We ran HSE06 on Co₆Al₅Ga₃ in Pm (Pm-ordered, unlike-pair fraction 42%) and found that its calculated band gap is 0.0 eV.

When simple cubic barium bismuthate is calculated with OFR2, the calculated band gap is 0.0 eV.

When LiCd₂InSe₄ in I4̄2m (under biaxial strain of -1.5% in the (001) plane) is calculated with HSE06, the calculated band gap is 2.1 eV.

We ran evGW0@r2SCAN on Ca₃Y₂MoO₉ in P3̄m1 and found that its calculated band gap is 3.9 eV.

We ran TASK on NaSnBi in P6₃mc and found that its calculated band gap is 0.2 eV.

We ran HSE06 on CuAg₃Au₃In₅ in P3m1 and found that its calculated band gap is 0.0 eV.

When Mg₅AgIn in P4/mmm is calculated with HSEsol, the calculated band gap is 0.0 eV.

We ran HSE06+D3(BJ) on Nb2SnSSe5 in P3m1 and found that its calculated band gap is 0.0 eV.

When BiInSe₂Te in R3̄m is calculated with HSE06+D3, the calculated band gap is 1.1 eV.

We ran r2SCAN on Sc₃CoIn₂ in P4/mmm (at 10 GPa) and found that its calculated band gap is 0.0 eV.

We ran r2SCAN on Al6Pb5 in R-3c and found that its calculated band gap is 0.0 eV.

When Pb₂NbIrO₆ in P4/mmm (P4/mmm-ordered, unlike-pair fraction 67%) is calculated with r2SCAN, the calculated band gap is 0.3 eV.

We ran HSEsol+SOC on Zr2Te in Cmcm (+3% biaxial strain in the (010) plane, other dimensions held) and found that its calculated band gap is 0.0 eV.

When Pb₂HfNbSe₆ in P4/mmm is calculated with HSE06, the calculated band gap is 0.0 eV.

We ran PBEsol on Sr₅PbTe₆ in P3̄1m and found that its calculated band gap is 2.0 eV.

We ran r2SCAN+SOC on Mn4N in Pm-3m and found that its calculated band gap is 0.0 eV.

We ran SG4 on Sn7S2Se2Te3 in R-3m and found that its calculated band gap is 0.0 eV.

We ran LDA on C₃₂H₁₆O₆ in P2₁/c (at 3 GPa) and found that its calculated band gap is 0.7 eV.

We ran HSE06 on Ge4Se3Te in Pm (-1.6% uniaxial strain along [010]) and found that its calculated band gap is 1.0 eV.

We ran HSE06+D3(BJ) on C26H16 in P-1 and found that its calculated band gap is 0.5 eV. As measured, C26H16 (P-1) has an optical gap of 1.4 eV (lowest singlet exciton).

When Ti₆AlGa₂N₃ in C2/c is calculated with r2SCAN, the calculated band gap is 0.0 eV.

We ran rVV10 on C₄H₄TlI₃N₂ in P1̄ (at 4 GPa) and found that its calculated band gap is 0.9 eV.

When V3Cr3Sb2 in R32 is calculated with HSE06, the calculated band gap is 0.0 eV.

We ran PBEsol on VMoFe in P4/nmm and found that its calculated band gap is 0.0 eV.

We ran GW (G₀W₀@HSE06) on Sn₂Pb₂SSe₃ in P3m1 and found that its calculated band gap is 1.4 eV.

When CsZnInCl6 in P312 is calculated with PBEsol+D3, the calculated band gap is 3.7 eV.

We ran HSE06 on ScGa₂AlN₄ in I4̄ and found that its calculated band gap is 4.3 eV.

We ran PBEsol on In3AlAs4 in P2/m (on the lattice of In3AlSb4) and found that its calculated band gap is 0.0 eV.

We ran SCAN+rVV10 on InAlPAs in P3m1 (at the lattice parameters of InAlPSb) and found that its calculated band gap is 0.5 eV.

When In₃Al₂As₂Sb₃ in Cm (under biaxial strain of -2% in the (001) plane) is calculated with PBEsol (remark: doubtful: the gap is so narrow that the bands may be crossed or inverted), the calculated band gap is 0.1 eV.

When YAu4Ga in Cmmm is calculated with LDA, the calculated band gap is 0.0 eV.

When an atomically thin sheet of Sn₂SeTe (biaxial strain ε_∥ = +1%) is calculated with vdW-DF3-opt2, the calculated band gap is 1.0 eV.